Calculated properties

## AlNbTiC (#186)
PET-MAD-S 1.6 (machine-learned potential) results
relative energy vs. P-3m1 ordering: -28.05 meV atom⁻¹

## Ni3Pd2 (#12), ferromagnetic (010) planes stacked antiferromagnetically
PBE results
calculated density: 10.13 g/cc
mean nearest-neighbor separation: 2.548 angstrom

## Mn3AuZn4 (Cmmm)
WC results
density of states N(E) averaged over approximately EF ± 0.2 eV: 0.619 states/eV per atom
spin polarisation in the vicinity of the Fermi level: -48.55 %
largest local magnetic moment (spin contribution): 3.157 μB

## In4BP5 (#8)
PBE results
remark: doubtful: the gap is so narrow that the bands may be inverted
hole effective mass (harmonic mean over directions): 0.121 mₑ

## GaIn2Li4As (#166), -0.8% [11-20] uniaxial strain
PBEsol results
a-axis length: 4.602 angstrom
c-axis lattice parameter: 22.67 angstrom
calculated density: 4.851 g/cc
mean nearest-neighbor separation: 2.728 angstrom
minimum first-shell distance around As: 2.673 angstrom
longest As bond length in the first coordination shell: 2.781 angstrom

## rocksalt cesium fluoride, +3% biaxial (001) strain at constant perpendicular cell length
r2SCAN results
lowest optical-branch frequency at the BZ center (negative for an imaginary mode): 93.21 1/cm

## PdAg3 (I4/mmm), -1.5% uniaxial strain along [001]
LDA results
density of states N(E) averaged over approximately EF ± 0.2 eV: 0.282 states/eV per atom
Fermi velocity averaged over the Fermi surface: 10.13 10⁵ m/s
energy relative to the unstrained structure: 0.572 meV atom⁻¹
longitudinal stress in uniaxial tension (+) or compression (−): -0.760 GPa

## RuCo2Mn3Ge6 (#65)
PBEsol results
calculated density: 7.842 g/cc
mean nearest-neighbor separation: 2.441 angstrom
a-axis length: 4.974 angstrom
b lattice parameter: 8.876 angstrom
c-axis lattice parameter: 7.861 angstrom
average distance from the Ru site to its 10 nearest neighbors: 2.505 angstrom

## VBiLi2O6 (#83), in the unit cell of Li2BiNbO6
PBEsol results
remark: doubtful
density of states N(E) averaged over approximately EF ± 0.2 eV: 0.206 states/eV per atom

## AlGa2ScN4 (#111)
PET-MAD-S 1.6 (machine-learned potential) results
volume: 12 Å³/atom

## ordered In0.75Sc0.25N (#156)
PBEsol results
E_f: -0.4 eV per atom

## β-Ga2O3 (C2/m), +1.5% biaxial strain in the (001) plane
MACE-MPA-0+D3(BJ) (machine-learned potential) results
energy relative to the unstrained structure: 4.807 meV atom⁻¹
mean biaxial stress (tension positive): 4.704 GPa

## Sn4SSeTe2 (#6), under biaxial strain of -0.8% in the (001) plane
LDA results
energy relative to the unstrained structure: 0.810 meV atom⁻¹
mean biaxial stress (tension positive): -0.500 GPa

## PdLi2P2O7 (#74), +2.25% [100] uniaxial strain
PET-OMAD-S (machine-learned potential) results
volume: 13 Å³/atom
experiment: unstrained PdLi2P2O7 (Imma): volume 11.42 Å³/atom (diffraction)

## Ga3LuO6 (#146)
PBE results
remark: doubtful
E_f: -2.2 eV per atom

## NiPdGe2 (#11), under biaxial strain of +3% in the (010) plane
PBEsol results
a-axis length: 5.686 angstrom
b lattice parameter: 3.335 angstrom
c-axis lattice parameter: 6.167 angstrom
calculated density: 8.813 g/cc
mean nearest-neighbor separation: 2.399 angstrom
minimum first-shell distance around Ge: 2.337 angstrom